DFT results

Crystal	Space group	System	expt.	Functional	Remark	Result
SnSiO4	P2	-	-	DFT-PBEsol	-	harmonic average of the effective mass of holes over crystal directions 5.413 mₑ
Rb3CrBr6	I4/mmm	-	-	DFT-PBE	-	calculated energy gap 1.46 eV
gallium(II) sulfide (GaS)	-	two-dimensional (2D) nanosheet, uniaxially strained in-plane by +0.5%, normal to a shortest lattice vector	-	DFT-PBE	-	ΔE vs. the undeformed cell 0.136 meV atom⁻¹; 2D uniaxial stress σ (positive in tension) 0.398 N/m
La4LuSc3O12	P-1	+4.5% shear strain between [010] and [100]	-	DFT-r2SCAN	doubtful	harmonic average of the effective mass of holes over crystal directions 1.244 mₑ
NbTiSr2O6	P4/mmm	biaxially strained by -2.4% in the (110) plane	-	MACE-MPA-0 (machine-learned potential)	-	cell volume per atom 12.6 Å³/atom
WGeSi	C2/m	-	-	MACE-MPA-0 (machine-learned potential)	-	ΔEf -0.15 eV atom⁻¹
FeLi2P2S6	P312	biaxially strained by +1.5% in the (0001) plane	-	PBEsol+U	-	magnetic moment per atom 0.36 Bohr magnetons per atom
SnGe3Si2N8	Pm	-	-	MACE-MPA-0 (machine-learned potential)	-	bulk modulus B0 148 GPa
chalcopyrite magnesium silicon nitride	-	P = 5 GPa	-	LAK	-	cell volume per atom 10.3 Å³/atom
cubic perovskite cesium calcium fluoride	-	-	shear modulus 30.6 GPa (Voigt average of measured elastic constants), C11 102 GPa, C12 25.3 GPa, C44 25.5 GPa	PET-OMat-S (machine-learned potential)	-	Voigt–Reuss–Hill shear modulus 27.06 GPa; aggregate Young's modulus Y (VRH) 68.11 GPa; elastic modulus C11 91.83 GPa; elastic modulus C12 24.61 GPa; elastic modulus C44 23.40 GPa; νH 0.259
GaAl3P2As2	P3m1	-	-	DFT (LDA)	-	calculated energy gap 1.21 eV
Sn2ZrBa3O9	P4/mmm	-	-	HSE06@PBE	-	calculated energy gap 3.11 eV